DFT results

- Cu3Mg(OH)6Cl2 (P-3m1): vdW-DF-cx length of lattice vector a 6.226 Å, c 5.705 Å [experiment: a = 6.273, c = 5.747 Å (293 K, diffraction)]
- hexagonal La2O2S (P-3m1): BEEF-vdW length of lattice vector a 4.082 Å, c 6.994 Å [experiment: a = 4.04, c = 6.89 Å (Ce2O2S type)]
- wurtzite-stannite Cu2CdGeS4 (Pmn2_1): DFT (LDA) length of lattice vector a 7.548 Å, b 6.423 Å, c 6.182 Å [experiment: a = 7.702, b = 6.549, c = 6.293 Å (orthorhombic wurtzite-like, diffraction, on the paper's own axes)]
- Pb5Ge3O11 (P3): DFT (LDA) length of lattice vector a 10.077 Å, c 10.524 Å [experiment: a = 10.19, c = 10.624 Å (ferroelectric, trigonal P3)]